DFT results

L12 PdCu$_{3}$, under uniaxial strain of +0.75% in the [110] direction
functional: r2SCAN
remark: doubtful: the k-mesh, or the interpolation on it, may be too coarse
density of states within about 0.2 eV of the Fermi level: 0.361 states/eV per atom
mean Fermi velocity: 7.287 10⁵ m/s

Ge$_{2}$SnC$_{2}$ (space group Imm2, No. 44)
functional: r2SCAN+rVV10
lattice constant a: 3.044 Å
lattice constant b: 3.429 Å
lattice constant c: 31.41 Å
density: 5.834 g/cm³
mean distance to the nearest neighbour: 2.011 Å

CBrN (space group I4mm, No. 107)
functional: LDA
remark: without LO-TO splitting
top optical phonon: 2206 cm-1
experiment: CBrN (Pmmn): highest zone-centre phonon = 2190 cm⁻¹ (polycrystal, 78 K, Raman)

MgLaYAl (space group P$\bar{4}$3m, No. 215)
functional: PBEsol
bulk modulus: 48 GPa

AlIn$_{5}$P$_{6}$ (space group P31m, No. 157)
functional: PET-MAD-S 1.6 (machine-learned potential)
shear modulus (Hill average): 32.87 GPa
Young's modulus (Hill average): 84.79 GPa
elastic constant C11: 114.2 GPa
elastic constant C12: 49.70 GPa
elastic constant C13: 35.27 GPa
elastic constant C33: 135.9 GPa

Sn$_{2}$BiScSe$_{2}$S$_{3}$ (space group Cm, No. 8)
functional: OFR2
hole mass (harmonic mean over directions): 0.365 m_e

FeAlSi$_{2}$ (space group Cmcm, No. 63), under uniaxial strain of +1.5% in the [001] direction
functional: LDA
density of states within about 0.2 eV of the Fermi level: 0.368 states/eV per atom

HfV$_{2}$In (space group P4/mmm, No. 123), with the lattice vectors of HfZr$_{2}$In
functional: r2SCAN+SOC
net moment: 1.21 μB/atom